DFT results

Crystal; Space group; System; Theory; Remark; Result; expt.
MoTeS4; P2/m; +1% biaxial strain in the (100) plane; OFR2; -; net magnetic moment μ 0.33 μB/atom; -
MgTi2Au3; P4/mmm; -; r2SCAN meta-GGA; -; volume 17.1 A^3/atom; -
Ga5NP4; I-4; cell parameters taken from Al5NP4; DFT-LDA; -; calculated direct gap Eg,dir 1.326 eV; -
Mg3N2; P63/mmc; -; PBEsol+D3(BJ); -; ΔHf -0.84 eV atom⁻¹; Mg3N2 (cubic, Ia-3): formation enthalpy -0.9566 eV/atom (298 K)
Ba4Sn2SeS7; P1; -; HSE06 hybrid DFT; doubtful; direction-averaged hole mass mh (harmonic mean) 0.637 m₀; -
La2Al2Se; R-3m; -; DFT (PBEsol); -; "single-crystal elastic constant C33 85.11 GPa; single-crystal elastic constant C44 57.41 GPa; ħω_p (directional average) 2.570 eV; Drude plasma frequency for light polarized in the basal plane 2.528 eV; intraband plasma energy for polarisation parallel to the c axis 2.650 eV; ρ × λ (directional average) 33.56 10⁻¹⁶ Ω m²"; -
Mg4Zn2S3Se3; P3m1; -; MACE-MPA-0 (machine-learned potential); -; minimum optical phonon frequency ω_min at the Γ point (imaginary modes negative) 32.33 1/cm; -
WTi2C3; Cm; -; DFT (PBEsol); -; "electron-phonon mass enhancement parameter λ 0.857; mean free path of electrons at room temperature 1.528 nm"; -
Ba2HfO4; Pbam; -; SevenNet-l3i5 (machine-learned potential); -; "GH 40.22 GPa; Young's modulus (Voigt–Reuss–Hill average) 106.1 GPa; Poisson's ratio (Voigt–Reuss–Hill average) 0.320; polycrystalline P-wave velocity 4.620 km s⁻¹; transverse elastic wave velocity in the polycrystal 2.379 km s⁻¹; Debye temperature (elastic) 306.9 K"; -
T′-La2PdO4; I4/mmm; -; DFT (PBEsol); -; volume 14.5 A^3/atom; volume 14.82 Å³/atom (diffraction)
β-silicon nitride; -; uniaxial strain ε = -2.25% along [11-20]; MS1; -; "elastic strain energy 5.883 meV/atom; uniaxial stress (tension positive) -7.433 GPa"; -
GaAl2B2N5; R3m; -; PET-MAD-S 1.6 (machine-learned potential); -; ΔHf -1.00 eV atom⁻¹; -
ZrAs2O6F2; P-3m1; under 6 GPa pressure; GW (G₀W₀@HSE06); -; calculated direct gap Eg,dir 6.982 eV; -
Fr2TiCl6; Fm-3m; -; r2SCAN meta-GGA; -; ΔHf -2.13 eV atom⁻¹; -
Dy4Ni4BiSb3; P-43m; -; DFT (PBEsol); doubtful; density of states N(E) averaged over approximately EF ± 0.4 eV 2.029 states/eV per atom; -
RbTl3Si2Se6; P1; -; HSE06 hybrid DFT; -; calculated band gap 2.50 eV; -